Calculated properties

[r²SCAN+rVV10] Sn6SiO8 (F-43m, #216), Fe_{Si}, 1 in 4: substitutional energy = 4.65 eV
[mTASK] (110) Mg3Y2Sc surface (P4/mmm, #123), 10.4 Å film: computed band gap Eg = 0.00 eV
[HISS] Mg5MnS6 (C2/m, #12), Se_{S} (site 1 of 2), 16.7% Se: computed widest gap in the density of states around EF = 3.660 eV, computed occupied-unoccupied gap = 3.660 eV, cell spin magnetic moment = 5 μB, highest spin magnetic moment among all atomic sites = 4.609 μB
[HSE06] MgInSnBi, slab model of the (110) surface, about 7 Å thick (on the ordered crystal's own axes), with Pb for the outermost In: computed band gap Eg = 0.00 eV
[r2SCAN] AuAl (P-31m, #162), Tl_{Al}, 1 in 18: lattice parameter along the a axis = 7.443 Å, lattice parameter c = 4.814 Å, doped-site bond distance d_avg, averaged over the 5 nearest neighbours = 2.817 Å, volume change per atom = 2.340 %
[HSEsol] (100) BaLaS2F surface (P4/nmm, #129), 4.2 Å film: IP = 5.91 eV
[PBEsol] Zr6CuTe2 (P31m), Cl substituting for Te, 1 in 12: substitutional energy = 1.38 eV
[PBEsol] Mg3HgZn2Te6 (P3m1, #156), Ag_{Hg}, 1 in 4 (remark: doubtful: the moment doesn't fit the electron count, so bands are partly filled on this k-mesh): cell spin magnetic moment = 0.555 μB, highest spin magnetic moment among all atomic sites = 0.076 μB
[HSE06] Ga3NP2 (I-4m2), (100) surface, 3.6 Å film: conduction band minimum below the vacuum level = 3.56 eV
[r2SCAN] D011 nickel trialuminide: lattice parameter along the a axis = 6.612 Å, b = 7.279 Å, lattice parameter c = 4.761 Å; vs lab value: a = 6.61 Å (ε, oP16, on the paper's own axes)
[PBEsol] PdZn7 (Fm-3m, #225), Li_{Pd}, 1 in 4 (remark: doubtful): substitutional energy = 0.87 eV
[PET-MAD-S 1.6+D3(BJ) (machine-learned potential)] (010) Fr4RbBr5 surface (Immm, #71), 10.9 Å film: surface formation energy = 0.14 J/m²
[HSE06] CaYPt2 (P4/mmm, #123): density of states N(E) averaged over approximately EF ± 0.2 eV = 0.364 states/eV per atom, average band velocity magnitude at EF = 8.660 10⁵ m/s
[HSE06] PbS (P63/mmc): computed direct band gap = 0.339 eV; vs lab value: PbS (rocksalt, Fm-3m): smallest direct gap = 0.41 eV (300 K)
[PBEsol] Na2AgPbCl6 (R3, #146): density of states N(E) averaged over approximately EF ± 0.4 eV = 0.276 states/eV per atom
[HSE06] MgMoO4 (magnesium molybdate) (Cmcm, #63), N_{O} (3-fold site), 1 in 24: computed widest gap in the density of states around EF = 2.612 eV, computed occupied-unoccupied gap = 2.612 eV, cell spin magnetic moment = 1 μB, highest spin magnetic moment among all atomic sites = 0.651 μB; vs lab value: undoped MgMoO4 (C2/m): band gap = 4.97 eV (single crystal, optical absorption edge)
[HSE06] Sn3Ge3Si2 (Pmm2, #25): computed widest gap in the density of states around EF = 0.245 eV, computed occupied-unoccupied gap = 0.245 eV
[r²SCAN+D3(BJ)+SOC] Nb5Al (C2/m, #12), Ga_{Al}, 1 in 4: substitutional energy = -0.16 eV
[LDA] Ti6PdIn (Pm-3, #200), Au_{Pd}, 1 in 4: density of states N(E) averaged over approximately EF ± 0.4 eV = 1.280 states/eV per atom
[r²SCAN+rVV10] SnZnSeTe (Cm, #8), Sb_{Se}, 1 in 9: lattice parameter along the a axis = 12.18 Å, b = 4.204 Å, lattice parameter c = 4.406 Å, average distance from the impurity site to its closest neighbour = 2.732 Å, volume change per atom = -0.196 %
[TASK] Sr4PbSe5 (I4/m, #87), neutral Pb_{Sr}, 30-atom cell: computed widest gap in the density of states around EF = 3.138 eV, computed occupied-unoccupied gap = 3.138 eV
[r2SCAN] (010) Y2Au surface (Pnma, #62), 14.7 Å film: surface formation energy = 1.18 J/m²
[PBEsol] K2CuP (Cmcm), Ag substituting for Cu, 1 in 8: substitutional energy = -0.06 eV
[MS1] TiCoNi2Al2, (010) film, about 12 Å thick (on the ordered crystal's own axes): computed band gap Eg = 0.00 eV
[PBEsol] (100) BaAu2AgGa surface (I-4m2, #119), 8.9 Å film: surface formation energy = 0.79 J/m²
[r2SCAN] (100) Sr2NiH5 surface (I4mm, #107), 10.3 Å film: work function φ = 2.20 eV
[PBEsol] Y2IrGa3 (P63/mmc): density of states N(E) averaged over approximately EF ± 0.4 eV = 0.528 states/eV per atom, GH = 73.74 GPa, Hill-averaged Young's modulus = 182.3 GPa, elastic constant C11 = 185.8 GPa, elastic constant C12 = 62.84 GPa, elastic constant C13 = 76.14 GPa
[r²SCAN+rVV10] MoCrC2 (P-3m1, #164), neutral V_{Cr} (site 2 of 2), 32-atom cell, from the pure elements: ΔEf = 4.44 eV
[PBEsol] Lu4Hf3O12 (P-1), (010) surface, 12.1 Å film: IP = 6.20 eV
[r²SCAN+D3(BJ)-ATM] SrLaCuTe3 (P21/m): formation energy from the elements = -1.45 eV atom⁻¹
[r2SCAN] In5PAs4 (I4/mmm): lattice parameter along the a axis = 3.986 Å, lattice parameter c = 28.34 Å, theoretical density = 6.674 g/cm^3, average distance from each atom to its closest neighbor = 2.795 Å, shortest nearest-neighbor distance = 2.745 Å
[optB88-vdW] Hf2CoSn (P21/m, #11): computed band gap Eg = 0.00 eV